Computed values

Ba2ZrPbO6 (space group P4/mmm), on the lattice of Ba2TiPbO6
functional: DFT (PBEsol)
calculated smallest direct gap: 2.402 eV

ScBP₂ (space group C2/m)
functional: PET-MAD-S 1.6 (machine-learned potential)
shear modulus (Hill average): 67.50 GPa
Young's modulus (Hill average): 166.6 GPa
Poisson's ratio (Hill average): 0.234
longitudinal speed of sound in a polycrystal: 7.664 km/s
transverse speed of sound in a polycrystal: 4.518 km/s
elastic Debye temperature: 607.4 K

3C-carborundum
functional: PBEsol+D3(BJ)
remark: doubtful: it includes the strain energy of another functional's geometry
energy relative to the R3m structure: 0.38 meV/atom

murdochite-type Ni₆MnO₈, [110] axis strained uniaxially by -1.5%
functional: DFT (PBE)
remark: not the ground state
density: 6.038 g/cm³
mean distance to the nearest neighbour: 2.006 Å
shortest distance from Ni to its first shell of neighbours: 2.085 Å
longest distance from Ni to its first shell of neighbours: 2.123 Å
mean transverse strain: 0.518 %

delafossite AuAlO₂ (space group R-3m)
functional: DFT (PBE)
lowest optical phonon at the zone centre (negative if imaginary): 116.2 cm⁻¹

Cu₃CS (space group Amm2)
functional: DFT (r2SCAN)
calculated band gap: 0.00 eV

tsumoite (bismuth monotelluride)
functional: PBE+D3(BJ)
volume: 33.7 Å³ per atom
lab value: volume = 33.89 Å³/atom (diffraction)

In₅P₄Sb (space group R3m)
functional: PET-OMat-S (machine-learned potential)
volume: 28.3 Å³ per atom

Ge4SSe2Te (space group Pm), -0.75% uniaxial strain along [100]
functional: r2SCAN+rVV10
calculated smallest direct gap: 0.961 eV

Hf2ZrSnO8 (space group P1), +2.4% uniaxial strain along [001]
functional: DFT (PBEsol)
remark: doubtful
hole mass (harmonic mean over directions): 2.134 m_e

Nb₃ZrO₈ (space group I-42m), (110) plane strained biaxially by +0.75%
functional: DFT (PBEsol)
remark: doubtful: the cells may differ in a second way, such as a distortion that only some of them made, so their differences needn't come from the stated change
lattice constant a: 4.980 Å
density: 6.545 g/cm³
mean distance to the nearest neighbour: 2.008 Å
shortest distance from Nb to its first shell of neighbours: 1.926 Å
longest distance from Nb to its first shell of neighbours: 2.104 Å
strain normal to the (110) plane: -2.035 %

PtPdNi2Si4 (space group Pm)
functional: DFT (PBE)
lattice constant a: 5.408 Å
lattice constant b: 3.449 Å
lattice constant c: 5.876 Å
density: 8.050 g/cm³
mean distance to the nearest neighbour: 2.342 Å
β of the conventional cell: 90.06 °

NiCu (space group P-6m2)
functional: DFT (PBE)
formation energy: 0.03 eV per atom

HfZrC₂ (space group Imma)
functional: PET-MAD-S 1.6 (machine-learned potential)
volume: 12.8 Å³ per atom

ScFeCl₆, atomically thin sheet
functional: DFT (PBE)
magnetic moment: 0.62 μB per atom

Mo₂ZrSe₆, atomically thin sheet
functional: DFT (r2SCAN)
calculated band gap: 0.00 eV

zirconium monosilicide (space group Fm-3m), using the ZrAs cell parameters
functional: DFT (PBE)
remark: without LO-TO splitting
highest zone-center phonon: 328 cm⁻¹

β-SnS (space group Cmcm)
functional: rev-vdW-DF2
electron effective mass: 0.20 electron masses
lab value: SnS (orthorhombic, Pnma): electron mass = 0.45 m_e (density-of-states)

InBN₂ (space group P-4m2), [110] axis strained uniaxially by +1.5%
functional: PBE+D3(BJ)
energy relative to the unstrained cell: 1.379 meV/atom
uniaxial stress, positive in tension: 3.121 GPa

VMoN₂ (space group P3m1), under biaxial strain of -1.5% in the (0001) plane, other dimensions fixed
functional: DFT (PBEsol)
density of states within about 0.2 eV of the Fermi level: 0.382 states/eV per atom
energy relative to the unstrained cell: 11.42 meV/atom
mean in-plane stress, positive in tension: -13.51 GPa

Rb2TiF6 (space group P-3m1)
functional: HSE03
calculated band gap: 6.64 eV

vanadium(IV) sulfide (space group P-3m1)
functional: vdW-DF-C09
elastic constant C13: 20.38 GPa
elastic constant C33: 58.92 GPa
elastic constant C44: 25.18 GPa
Poisson's ratio (Hill average): 0.196

K₂InMnF₆ (space group Fm-3m)
functional: PBE+U
volume: 17.2 Å³ per atom

Fe₂Ni (space group C2/m)
functional: MEAM (force field)
lowest optical phonon at the zone centre (negative if imaginary): 35.13 cm⁻¹

silver aluminium telluride (space group Pm), [100] axis strained uniaxially by -1.5%
functional: PET-OMat-S (machine-learned potential)
energy relative to the unstrained cell: 0.429 meV/atom
uniaxial stress, positive in tension: -0.309 GPa

CdBrI, sheet
functional: WC
lowest optical phonon at the zone centre (negative if imaginary): 66.07 cm⁻¹

TaTiV2O8 (space group Cm), -3% biaxial strain in the (001) plane
functional: PBEsol0
largest spin moment on one atom: 1.370 μB

elemental bismuth (space group Fm-3m)
functional: DFT (PBEsol)
volume: 30.2 Å³ per atom
lab value: Bi (R-3m): volume = 35.38 Å³/atom (diffraction)

CsLiTe₂ (space group P6₃/mmc), at 1.5 GPa
functional: DFT (PBEsol)
remark: without LO-TO splitting
highest zone-center phonon: 211 cm⁻¹

Zn₂SeTe (space group R3m), [0001] axis strained uniaxially by +1%
functional: DFT (LDA)
calculated band gap: 0.44 eV
lab value: unstrained ZnSe0.5Te0.5 (alloy, F-43m): band gap = 2.12 eV

lead zirconate titanate 50/50 (space group P4mm)
functional: DFT (LDA)
volume: 13.0 Å³ per atom

Co4GeSn (space group P-6m2)
functional: MACE-MPA-0 (machine-learned potential)
lowest optical phonon at the zone centre (negative if imaginary): -89.05 cm⁻¹